LAK predicts that B2NP in R3m has a calculated energy gap of 0.74 eV.

DFT (LDA) gives ScSb3Se4Te2 in R3m (+2% uniaxial strain along [0001], other dimensions held) (remark: doubtful: the gap is so narrow that the bands may be inverted) an electron band mass of 0.14 m0.

DFT (r2SCAN) predicts that trigonal ordered HfW<sub>0.5</sub>Mo<sub>1.5</sub>N<sub>3</sub> in P3m1 (P = 4.5 GPa) has a (V − V<sub>0</sub>)/V<sub>0</sub> of -1.346 %.

PBE+U predicts that orthorhombic Gd<sub>3</sub>Os<sub>2</sub>Ge<sub>3</sub> in Cmcm has a formation enthalpy of -0.58 eV/atom.

MACE-MPA-0 (machine-learned potential) gives tetragonal ordered Mg<sub>0.5</sub>Cd<sub>0.25</sub>Zn<sub>0.25</sub>O in P4mm a formation enthalpy of -1.99 eV/atom.

HSE06@PBE predicts that hexagonal gallium nitride in P6<sub>3</sub>/mmc has a calculated E<sub>g</sub>^dir of 2.718 eV. Measurements on GaN (P63mc) find a band gap of 3.3 eV (298 K).

HSE06@PBE predicts that monoclinic CaCd<sub>2</sub>ZnO<sub>4</sub> in Pm (+2.4% [010]/[001] shear strain) has a calculated E<sub>g</sub>^dir of 2.006 eV.

SCAN gives Cd3B2Ge3C2 in P-6m2 (at 6 GPa) a calculated energy gap of 0.00 eV.

DFT (PBE) predicts that monoclinic In<sub>2</sub>GeSiO<sub>7</sub> in Cm (+0.75% biaxial strain parallel to (100)) has an average volume per atom of 13.0 Å³/atom.

MACE-MPA-0 (machine-learned potential) gives Hg5MnSe2Te4 in Cm an average volume per atom of 34.0 Å³/atom.

PET-OMat-S (machine-learned potential) gives hexagonal NbMoCo<sub>6</sub> in P-6m2 (-0.75% strain applied along the [0001] axis) an E(ε) − E(0) of 0.742 meV atom⁻¹ and a stress along the uniaxial loading direction (positive for tension) of -2.746 GPa.

DFT (PBE) gives hexagonal ordered Sn<sub>0.5</sub>Si<sub>0.5</sub>O<sub>2</sub> in P-6m2 (lattice parameters set to TiSiO<sub>4</sub> values) a mean nearest-neighbour distance of 1.649 Å and an average Sn-site bond length (4 nearest neighbors) of 1.863 Å.

DFT (PBE) predicts that tetragonal K<sub>4</sub>Cd<sub>2</sub>CS<sub>2</sub> in P4/mmm (P = 1.5 GPa) has a DOS within ~0.2 eV of E<sub>F</sub> of 0.479 states/eV per atom.

r2SCAN+rVV10 gives hexagonal boron arsenide in P6<sub>3</sub>/mmc (-0.5% biaxial strain parallel to (0001)) (remark: without LO-TO splitting) a highest phonon wavenumber at q = 0 (without LO–TO splitting) of 855 1/cm. Experimentally, unstrained BAs (zinc blende, F-43m) has a highest zone-centre phonon of 697.7 cm⁻¹ (single crystal, Raman spectroscopy).

DFT (LDA) predicts that Ge3Si in Cm (remark: doubtful: it includes the strain energy of another functional's geometry) has a formation enthalpy of 0.01 eV/atom.

r2SCAN+D3(BJ) gives monoclinic silicon disulfide in P2<sub>1</sub>/c a calculated energy gap of 3.28 eV.